Computed values

| Compound | Space group | System | Functional | Remark | Top optical phonon [cm-1] | lab value |
|---|---|---|---|---|---|---|
| ordered Sn0.25Si0.25Ge0.5 | P-4m2, tetragonal | - | PET-OMAD-S (machine-learned potential) | without LO-TO splitting | 357 | - |
| CaCuSb | P63/mmc | - | PET-OMat-S (machine-learned potential) | without LO-TO splitting | 207 | - |
| Hf2TiC3 | I4/mmm, tetragonal | - | r2SCAN | without LO-TO splitting | 712 | - |
| SrCaAgSb | F-43m, cubic | - | PBEsol | without LO-TO splitting | 151 | - |
| BaAsH | P2_1/m, monoclinic | - | PBEsol0+SOC | without LO-TO splitting | 1992 | - |
| KLuO2 | R-3m | - | PBEsol+D4 | without LO-TO splitting | 495 | - |
| BSi2Sb | I-42d | - | r2SCAN | without LO-TO splitting | 708 | - |
| LaInTe2 | R3m | - | PET-MAD-S 1.6 (machine-learned potential) | without LO-TO splitting | 119 | - |
| AuI | Cmme | - | optB86b-vdW | without LO-TO splitting | 193 | - |
| HgB2C8N8 | P-3m1, trigonal | - | rVV10 | without LO-TO splitting | 2264 | - |
| tetradymite-type Bi2Te2Se | R-3m, rhombohedral | - | rev-vdW-DF2 | without LO-TO splitting | 145 | highest zone-centre phonon = 155 cm⁻¹ (at 10 K, by Raman scattering, on a single crystal) |
| BaBi2Al2O7 | R32, rhombohedral | +0.75% (0001) biaxial strain | PBEsol | without LO-TO splitting | 924 | - |
| NbAs2 (niobium diarsenide) | C2/m, monoclinic | -1.5% (100) biaxial strain | r2SCAN | without LO-TO splitting | 297 | unstrained NbAs2 (monoclinic, C2/m): highest zone-centre phonon = 300 cm⁻¹ (single crystal, 10 K, polarized Raman scattering) |
| Sn4CGe3 | P3m1, trigonal | - | PET-OMAD-S (machine-learned potential) | without LO-TO splitting | 502 | - |
| ordered K0.5Na0.5CuSe | P-3m1, trigonal | - | PBEsol | without LO-TO splitting | 206 | - |
| B2 MnPd | - | -2% (110) biaxial strain | PBEsol | not the ground state; without LO-TO splitting | 238 | - |
| Ti3WAl2 | P-3m1, trigonal | - | HSE06 | without LO-TO splitting | 388 | - |
| ZrGe4SiN8 | R3m, rhombohedral | - | r2SCAN | without LO-TO splitting | 889 | - |
| Hg2AsI2 | P-1, triclinic | - | rVV10 | without LO-TO splitting | 225 | - |
| Ca4ClF7 | Pm, monoclinic | - | PBEsol | without LO-TO splitting | 415 | - |
| KYSSe | R3m, rhombohedral | - | PET-OMAD-S+D3(BJ) (machine-learned potential) | without LO-TO splitting | 265 | - |
| In2B2AsSb3 | P-4m2 | - | PBEsol | without LO-TO splitting | 515 | - |
| CaF2-type iron disilicide | - | - | WC | without LO-TO splitting | 322 | - |
| SrLa2Cu | P4mm, tetragonal | - | PET-OMat-S (machine-learned potential) | without LO-TO splitting | 108 | - |